## Ba₂RhTeO₆ in R3̄m
DFT-r2SCAN results
volume: 14.8 Å³/atom

## MgMn₅Se₆ in C2/m
DFT-r2SCAN results
volume: 20.1 Å³/atom

## Li₆CuB₄O₁₀ in P1̄
DFT-r2SCAN results
volume: 9.4 Å³/atom
expt.: Li6CuB4O10 (P1): volume = 9.40 Å³/atom (153 K, diffraction)

## AgAu in Pmmn
DFT-r2SCAN results
volume: 17.4 Å³/atom

## ScPdIn2 in I4/mmm
DFT-r2SCAN results
volume: 20.2 Å³/atom

## BaCaCuGe₃ in Fmmm
DFT-r2SCAN results
volume: 24.3 Å³/atom

## Er3Pt4 in R-3
DFT-r2SCAN results
volume: 19.8 Å³/atom

## Ti₄Mo₃Pt in Pmmm
DFT-r2SCAN results
volume: 15.6 Å³/atom

## elpasolite Rb₂NaInF₆
DFT-r2SCAN results
volume: 16.2 Å³/atom

## Ca2C in P4/mmm
DFT-r2SCAN results
volume: 28.4 Å³/atom

## FrNa₂NbSe₄ in I4̄2m
r2SCAN+rVV10 results
volume: 33.1 Å³/atom

## Nb₁₄IrGa in Cmmm
DFT-r2SCAN results
volume: 17.5 Å³/atom

## NbCr4Sn in F-43m
DFT-r2SCAN results
volume: 13.8 Å³/atom

## Ta3Ge2 in P4/mbm
DFT-r2SCAN results
volume: 16.5 Å³/atom

## Ti₁₁Se₄ in C2/m
DFT-r2SCAN results
volume: 16.6 Å³/atom

## Sc₂Ti₄In₃C₃ in C2/c
DFT-r2SCAN results
volume: 16.0 Å³/atom

## Cu₂SiSe₃ in Imm2
DFT-r2SCAN results
volume: 20.7 Å³/atom

## Sr2PtAl7 in P-4m2
DFT-r2SCAN results
volume: 21.2 Å³/atom

## Pt₄Cu₃ in C2/m
DFT-r2SCAN results
volume: 13.8 Å³/atom

## Zr₅Ru in C2/m
DFT-r2SCAN results
volume: 21.2 Å³/atom

## BaLa₂Ru in R3m
DFT-r2SCAN results
volume: 39.2 Å³/atom

## La₂Pt₃Zn₄In in P4̄m2
DFT-r2SCAN results
volume: 19.9 Å³/atom

## rhombohedral tricalcium silicate
DFT-r2SCAN results
volume: 13.8 Å³/atom
expt.: volume = 13.10 Å³/atom (diffraction)

## Tl3Bi3PaSe8 in R-3m
r2SCAN+rVV10 results
volume: 31.2 Å³/atom

## Ac₂ScInS₆ in P2₁/c
DFT-r2SCAN results
volume: 24.4 Å³/atom

## ScZrCuZn in F4̄3m
DFT-r2SCAN results
volume: 17.8 Å³/atom

## Ba₂CaInTe₅ in Cmc2₁
r2SCAN+rVV10 results
volume: 36.3 Å³/atom

## Fe4O5F3 in P-1
r2SCAN+U results
volume: 10.7 Å³/atom

## Mg₄AgSn in C2/c
DFT-r2SCAN results
volume: 22.1 Å³/atom

## Mg₂NiZn₂ in C2/c
DFT-r2SCAN results
volume: 15.8 Å³/atom

## C14H18N4O2S2Si in C2
r2SCAN+rVV10 results
volume: 10.2 Å³/atom
expt.: volume = 10.72 Å³/atom (173 K, diffraction)

## TlSc₂PuO₈ in Cmmm
DFT-r2SCAN results
volume: 13.1 Å³/atom